DFT results

NaCuI2O6 (space group Pc); PBE+rVV10L (remark: doubtful); hole mass (harmonic mean over directions) 4.000 m_e
scandium indium nitride Sc4InN5 (space group R-3m, no. 166); PET-MAD-S 1.6 (machine-learned potential); lowest optical phonon at the zone centre (negative if imaginary) 106.6 cm⁻¹
AlGa3As4 (space group Pm); PBE+D3(BJ); computed band gap 0.7 eV; vs experiment: Ga0.75Al0.25As (alloy, F-43m): band gap 1.81 eV (film, 300 K, direct, reflectivity)
CrVO4 (chromium orthovanadate) (space group Pmn21, no. 31); AM05; computed band gap 0.0 eV; vs experiment: CrVO4 (orthorhombic CrVO4-type (phase III), Cmcm): band gap 2.62 eV (powder, 300 K, optical absorption)